Computed values

compound & space group & case & method & remark & result & observed \\
\hline
intermetallic Y$_2$ZnIn & #38 & - & PET-MAD-S 1.6 (machine-learned potential) & - & lowest zone-centre optic mode frequency (negative when imaginary) 95.15 cm^-1 & - \\
ordered Si$_{0.5}$Ge$_{0.5}$ & #115 & - & HSE & doubtful: it includes the strain energy of another functional's geometry & formation energy per atom 0.0 eV/atom & - \\
intermetallic PdAl$_2$ & #225 & +2.25% shear deformation between [110] and [001] & PET-MAD-S 1.6 (machine-learned potential) & - & E$_{strain}$ 0.817 meV/atom; shear stress 0.677 GPa & - \\
indium(II) bromide & #12 & - & DD-RSH-CAM & - & theoretical VBM–CBM gap 4.3 eV & - \\
Cu3BiS4 & I-42m & - & r²SCAN & - & mass density 5.424 g cm⁻³; mean distance to the closest neighbouring atom 2.321 Å; a 5.470 Å; unit-cell edge length c 10.80 Å; ⟨d$_{NN}$⟩ (Bi site, 4-fold coordination) 2.626 Å & - \\
iodine dioxide fluoride & #9 & biaxially strained by +3% in the (010) plane, cell otherwise fixed & PBEsol+D3(BJ) & doubtful: this method may have relaxed the cell to another structure than the given one & lowest zone-centre optic mode frequency (negative when imaginary) 69.19 cm^-1 & - \\
SbAlPAs & #115 & - & DFT-LDA & doubtful: it includes the strain energy of another functional's geometry & formation energy per atom 0.1 eV/atom & - \\
LuCoIrGe₂ & I4̄m2 & -1.5% equibiaxial strain in (001) & rev-vdW-DF2 & - & density of states within about 0.2 eV of the Fermi energy 0.410 states/eV per atom; E$_{strain}$ 5.812 meV/atom; average in-plane stress (tensile positive) -3.924 GPa & - \\
copper cadmium aluminum selenide (CuCdAlSe$_3$) & #8 & in the CuCdAlS$_3$ lattice & DD-r²SCANH+SOC & - & theoretical VBM–CBM gap 2.2 eV & - \\
barium lanthanum neodymium nitride (Ba$_4$LaNd$_3$N$_4$) & #107 & - & MACE-MPA-0 (machine-learned potential) & - & formation energy per atom -0.7 eV/atom & - \\
sodium silver bromide (NaAg$_4$Br$_5$) & #139 & (001) plane strained biaxially by +0.8% & HSE & - & strain perpendicular to the (001) plane -0.775 % & - \\
Al$_2$InB$_2$As$_5$ & #8 & - & MS0 & - & average volume per atom 20 Å³ per atom & - \\
Al$_2$CS & #115 & - & r²SCAN & - & lowest zone-centre optic mode frequency (negative when imaginary) 236.7 cm^-1; mean κ$_{lat}$ (T = 300 K) 92.23 W m-1 K-1; κ$_{ph}$(300 K) perpendicular to the c axis 104.7 W m-1 K-1; κ$_{ph}$ ∥ c at 300 K 67.32 W m-1 K-1; κ$_l$,avg (300 K, no isotope scattering) 94.71 W m-1 K-1 & - \\
PbBr2 & P3m1 & - & DD-RSH-CAM & - & theoretical lowest direct band-gap energy E$_{dir}$ 4.055 eV & PbBr2 (Pnma): band gap = 4.1 eV (8 K, two-photon excitation spectroscopy) \\
GdInO3 & R-3c & - & MACE-MPA-0 (machine-learned potential) & without LO-TO splitting & highest phonon wavenumber at q = 0 (without LO–TO splitting) 609 cm^-1 & GdInO3 (P63cm): highest zone-centre phonon = 607 cm⁻¹ (powder, Raman scattering) \\
half-Heusler HfCoBi & - & - & LDA (VWN) & - & reciprocal of the direction-averaged inverse hole effective mass 0.374 m_e & - \\
intermetallic Pd$_2$CuIn & #123 & in the Ag$_2$CuIn lattice & DFT-LDA & - & theoretical VBM–CBM gap 0.0 eV & - \\
intermetallic MgGa$_3$ & #139 & - & GGA-PBEsol & - & average volume per atom 18 Å³ per atom & - \\
Pt3Ni2In & P4/mmm & - & PET-OMat-S (machine-learned potential) & - & isotropic shear modulus μ (Hill approximation) 39.40 GPa; E$_{VRH}$ 110.4 GPa; single-crystal elastic constant C11 209.5 GPa; single-crystal elastic constant C12 166.6 GPa; single-crystal elastic constant C13 180.6 GPa; single-crystal elastic constant C33 200.6 GPa & - \\
ordered Ba$_{0.5}$Sr$_{0.5}$CuZn & #164 & - & r²SCAN & - & formation energy per atom -0.1 eV/atom & - \\
intermetallic V$_4$Rh & #12 & - & BEEF-vdW & without LO-TO splitting & highest phonon wavenumber at q = 0 (without LO–TO splitting) 291 cm^-1 & - \\
Co6Zn3SnPb2 & Immm & - & r²SCAN & - & average distance from Pb to its 8 nearest neighbors 2.636 Å & - \\
CsLaSTe & R3m & - & PET-MAD-S 1.6 (machine-learned potential) & - & average volume per atom 37 Å³ per atom & - \\
magnesium bismuth oxide (MgBi$_4$O$_8$) & #2 & biaxially strained by +2% in the (001) plane, cell otherwise fixed & HSE & - & theoretical lowest direct band-gap energy E$_{dir}$ 2.107 eV; E$_{strain}$ 7.774 meV/atom; average in-plane stress (tensile positive) 3.938 GPa & - \\